First-principles data

1. germanium dioxide (GeO2) in C2221: GGA-PBE atomic volume 17.0 Å³ per atom [experiment: GeO2 (P42/mnm): volume 9.26 Å³/atom (diffraction)]
2. cadmium selenate (CdSeO4) in F-43m, at 1.5 GPa: r²SCAN atomic volume 26.8 Å³ per atom
3. AlN6Sc5 in P2/m: SevenNet-l3i5+D3(BJ) (machine-learned potential) atomic volume 10.8 Å³ per atom
4. IrPd in R-3m, -1.2% (0001) biaxial strain: PET-OMat-S (machine-learned potential) atomic volume 14.6 Å³ per atom
5. Ti4Pt3NiGe4 in R3m, -1.5% biaxial strain in the (0001) plane: GGA-PBEsol atomic volume 16.3 Å³ per atom
6. MgSn3 in Cmmm: GGA-PBEsol atomic volume 25.0 Å³ per atom
7. TaZn2 in Fd-3m, -0.5% uniaxial strain along [111]: PET-OMat-S (machine-learned potential) atomic volume 14.9 Å³ per atom
8. Ga2In2Se3Te in P3m1: PBE+D4 atomic volume 28.1 Å³ per atom
9. B1 sodium fluoride: RPBE atomic volume 14.1 Å³ per atom [experiment: volume 12.44 Å³/atom (303 K, diffraction)]
10. Ag3AsLi3N in P3m1: MACE-MPA-0 (machine-learned potential) atomic volume 15.5 Å³ per atom
11. Ge2NbSi2W in Cm, +1% (001) biaxial strain: GGA-PBEsol atomic volume 14.8 Å³ per atom
12. NbO6Sr2Ti in P4/mmm, +1.6% (100) biaxial strain: PET-MAD-S 1.6 (machine-learned potential) atomic volume 12.8 Å³ per atom